Computed values

compound, space group, case, experiment, theory, remark, result
BaSrIrGa, "R3m, rhombohedral", "(11-20)-oriented surface, 8.7 Å thick layer", -, HSEsol+SOC, -, work function 2.73 eV
WAl5, "P6_322, hexagonal", "Sb atom occupying a W lattice site, substituted fraction x = 1/8", -, HSE06 hybrid DFT, -, density of states within about 0.4 eV of the Fermi level 0.259 states/eV per atom
SiSSe, P21/c, "sheet, 3 layers", -, mTASK, -, ionization energy 6.62 eV
HfFePtAl, "F-43m, cubic", "neutral Hf-on-Al antisite, 32-atom host supercell, chemical potentials taken from the elemental phases", -, SevenNet-0 (machine-learned potential), -, defect formation energy 1.15 eV
Ti4Co7Ge6, "Im-3m, cubic", "Zr atom occupying a Ti lattice site, substituted fraction x = 1/8", -, HSE06 hybrid DFT, -, substitution energy -0.38 eV
PtNiCuAl, "Pmmm, orthorhombic", "Fe atom occupying a Ni lattice site, substituted fraction x = 1/8", -, SevenNet-0 (machine-learned potential), -, substitution energy 0.63 eV
SrFeOsO6, P312, -, -, r2SCAN meta-GGA, doubtful: the cell isn't fully relaxed, energy of formation -1.68 eV/atom
ordered Sn0.2Ge0.8, "I4_1/a, tetragonal", -, -, DFT (PBEsol), -, density of states within about 0.4 eV of the Fermi level 0.050 states/eV per atom
Hf2CSb, "P6_3/mmc, hexagonal", "(11-20)-oriented surface, 5.1 Å thick layer", -, DFT (PBEsol), -, work function 3.99 eV
CuAsSe2, "Pna2_1, orthorhombic", -, -, HSE06 hybrid DFT, -, volume 24.3 Å³/atom
cubic quadruple perovskite Mn7CdO12, -, "neutral Mn vacancy (6-fold site), 40-atom host supercell", -, SOGGA, -, density of states within about 0.4 eV of the Fermi level 0.199 states/eV per atom; spin polarisation near the Fermi level 67.18 %; net spin moment of the cell 47 μB; largest spin moment on one atom 3.658 μB
V9Mo2, C2/m, -, -, MACE-MPA-0 (machine-learned potential), -, shear modulus (Hill average) 36.98 GPa; Young's modulus (Hill average) 104.5 GPa; Poisson's ratio (Hill average) 0.413
Ta2Te3, "P2_1/m, monoclinic", "two-dimensional crystal, 1 ML", -, rVV10, -, work function 4.49 eV
CsKMgCdSb2, Pmm2, -, -, HSE06 hybrid DFT, -, lattice constant a 4.857 Å; lattice constant b 4.864 Å; lattice constant c 8.967 Å; density 4.330 g/cm³; mean distance to the nearest neighbour 3.198 Å; mean distance from K to its 8 nearest neighbours 3.672 Å
Ti2Cr2GaS8, Imm2, "P substituting for S (next to 2 Cr, 1 Ga and 1 Ti), 1 in 16", -, PBEsol+DMFT, -, largest lasting moment of a d shell in the paramagnet 3.019 μB; largest instantaneous moment of a d shell 3.270 μB
Au2HgGeS4, Pmn21, -, -, PET-OMAD-S (machine-learned potential), -, volume 22.2 Å³/atom
ScZr4In5, P4/mmm, -, -, r2SCAN meta-GGA, -, lattice constant a 3.149 Å; lattice constant c 22.14 Å
InSb2Se3, "P-3m1, trigonal", "Pb atom occupying a Sb lattice site (3-fold site), substituted fraction x = 1/12", -, HSE06+D3(BJ), -, computed gap between filled and empty levels 0.000 eV
Al8PAs3Sb4, "Pm, monoclinic", "neutral Sb vacancy (site 4 of 4), 32-atom host supercell, chemical potentials taken from the elemental phases", -, vdW-DF-cx, doubtful: it includes the strain energy of another functional's geometry, defect formation energy 2.78 eV
Sn3Ge4C, "P3m1, trigonal", "(11-20)-oriented surface, 10.1 Å thick layer", -, r2SCAN meta-GGA, -, density of states within about 0.2 eV of the Fermi level 0.272 states/eV per atom
NaH2I, "P2_1/m, monoclinic", -, -, DFT-LDA, -, volume 21.1 Å³/atom
Fe2GeO5, "Cmcm, orthorhombic", "(0 0 1)-oriented surface, 9.4 Å thick layer", -, r2SCAN meta-GGA, -, work function 6.32 eV
thortveitite-type scandium digermanate, "C2/m, monoclinic", "(1 1 0)-oriented surface, 5.1 Å thick layer", -, HSE06 hybrid DFT, -, surface energy 0.94 J/m2
InBiTe, "Pnma, orthorhombic", "Sb atom occupying a Te lattice site, doped with 25% antimony", -, LDA (VWN), -, computed widest gap near the Fermi level 0.333 eV; computed gap between filled and empty levels 0.000 eV
titanium trisulphide, "P2_1/m, monoclinic", "Zn atom occupying a Ti lattice site, substituted fraction x = 1/8", undoped TiS3 (P21/m): band gap 1.07 eV (optical absorption), r²SCAN+D3(BJ)-ATM, -, computed widest gap near the Fermi level 0.364 eV; computed gap between filled and empty levels 0.000 eV
YRuSn3, "I4mm, tetragonal", "(1 0 0)-oriented surface, 4.7 Å thick layer", -, r2SCAN meta-GGA, "doubtful: the cells may differ in a second way, such as a distortion that only some of them made, so their differences needn't come from the stated change", density of states within about 0.2 eV of the Fermi level 0.542 states/eV per atom
Hf2As, P31m, "Pb substituting for As (site 1 of 2), 1 in 9", -, DFT (PBEsol), -, substitution energy 2.96 eV
La3FeAl3Si2, P-62m, "(10-10) surface, 18.3 Å film", -, r2SCAN meta-GGA, -, surface energy 1.04 J/m2
In5NP4, R3m, "(11-20) surface, 6.1 Å film", -, r²SCAN+D3(BJ)-ATM, -, surface energy 0.80 J/m2
ScIn3GaN5, Imm2, -, -, DFT (PBEsol), -, transverse speed of sound in a polycrystal 2.965 km/s; elastic Debye temperature 407.6 K
Mg3WPt12, "P4/mmm, tetragonal", "neutral Pt vacancy (site 5 of 5), 32-atom host supercell", -, r2SCAN meta-GGA, -, mean outward shift of the defect site's first shell of neighbours -0.053 Å; largest shift of a host atom 0.157 Å
ordered LaAs0.5Sb0.5, "C2/m, monoclinic", -, -, DFT (PBEsol), -, computed band gap 0.00 eV